DFT results

Formula	Space group	Theory	Atomic volume [Å³ per atom]	expt.
tetragonal BaZrSeS2	P4/mbm	r²SCAN+rVV10	25.8	-
monoclinic BaZn3O4	P2/c	r²SCAN+rVV10	14.7	-
orthorhombic Sr2Sc2O5	Ima2	r2SCAN meta-GGA	14.9	-
orthorhombic AcNiRu	Imma	r2SCAN meta-GGA	18.9	-
Ca2SbI	R-3m	r²SCAN+rVV10	34.1	-
orthorhombic Ba2La8Al2BiO3Te	Cmmm	r²SCAN+rVV10	28.1	-
YBi2ScO8	C2/c	r2SCAN meta-GGA	13.0	-
tetragonal Sr2Bi	I-42d	r2SCAN meta-GGA	43.0	Sr2Bi (I4/mmm): volume 36.98 Å³/atom (diffraction)